Computed values

When Co$_{2}$NiPt$_{5}$Si$_{8}$ (Cm, no. 8) (-1% uniaxial strain along [100]) is calculated with GGA-PBEsol, the cell volume per atom is 13.5 Å³ per atom.
When hexagonal In$_{2}$S$_{4}$Zn (P6$_{3}$mc, no. 186) (-3% uniaxial strain along [1-100]) is calculated with optB88-vdW, the cell volume per atom is 23.6 Å³ per atom. Experimentally, unstrained In2S4Zn (P63mc) has a volume of 22.63 Å³/atom (diffraction).
When InLiO$_{2}$ (P4/mmm, no. 123) (at 15 GPa) is calculated with vdW-DF2, the cell volume per atom is 10.3 Å³ per atom.
When Al$_{3}$As$_{5}$Ga$_{2}$ (I-4m2, no. 119) (-0.8% biaxial strain in the (001) plane) is calculated with revPBE+D3(BJ), the cell volume per atom is 22.2 Å³ per atom.
When Bi$_{2}$LaO$_{6}$Sc (R3, no. 146) is calculated with GGA-PBE, the cell volume per atom is 16.0 Å³ per atom.
We ran GGA-PBEsol on Ag$_{2}$CuSn (Pmn2$_{1}$, no. 31) and found that its cell volume per atom is 16.8 Å³ per atom.
When CuGaO$_{2}$ (Cmc2$_{1}$, no. 36) (+0.8% uniaxial strain along [001]) is calculated with rev-vdW-DF2, the cell volume per atom is 11.8 Å³ per atom. In the lab, unstrained CuGaO2 (R-3m) shows a volume of 11.32 Å³/atom (diffraction).
We ran PET-OMAD-S+D3(BJ) (machine-learned potential) on BiSbTe3 (R-3m) (+3% uniaxial strain along [1-100]) and found that its cell volume per atom is 30.7 Å³ per atom.
We ran GGA-PBEsol on FeNi$_{3}$ (Pmmm, no. 47) and found that its cell volume per atom is 10.6 Å³ per atom. Experiment gives FeNi3 (Pm-3m) a volume of 11.14 Å³/atom (diffraction).
We ran MACE-MPA-0 (machine-learned potential) on CrSi$_{6}$Zr$_{2}$ (C222, no. 21) (-2.4% biaxial strain in the (100) plane) and found that its cell volume per atom is 14.5 Å³ per atom.
When MoS$_{4}$W (Pm, no. 6) is calculated with PET-OMAD-S+D3(BJ) (machine-learned potential), the cell volume per atom is 16.3 Å³ per atom.
When AlN (P-6m2, no. 187) is calculated with rev-vdW-DF2, the cell volume per atom is 11.9 Å³ per atom. As measured, AlN (P63mc) has a volume of 10.43 Å³/atom (diffraction).